Computed values

formula	symmetry	method	atomic volume [Å^3/atom]	experimental value
cubic MgFeRhPt	F4̄3m	DFT-r2SCAN	14.3	-
monoclinic Y₄TeSSe₄	Cm	DFT (LDA)	27.1	-
Ir6Te3S	R3	DFT-r2SCAN	19.1	-
orthorhombic WPd₂Pt	Fmmm	DFT-PBEsol	14.7	-
tetragonal WPd₃Cu₂	P4/mmm	DFT-r2SCAN	13.8	-
tetragonal Ba₃Mg₂	P4/mmm	r2SCAN+SOC	47.0	-
monoclinic SiSSe	P2₁/c	rev-vdW-DF2	24.9	-
PrRh3B2	P6/mmm	BEEF-vdW	13.7	volume = 13.37 Å³/atom (diffraction)
monoclinic Pt₅PdTe₆S₆	Cm	r2SCAN+D3(BJ)	21.9	-
monoclinic lead sulphide	P2₁/m	DFT-r2SCAN	30.3	PbS (Fm-3m): volume = 25.86 Å³/atom (120 K, diffraction)
tetragonal Cd₂OS	I4̄2d	DFT-PBEsol	20.1	-
tetragonal TaAuAl	P4/nmm	r2SCAN+SOC	17.0	-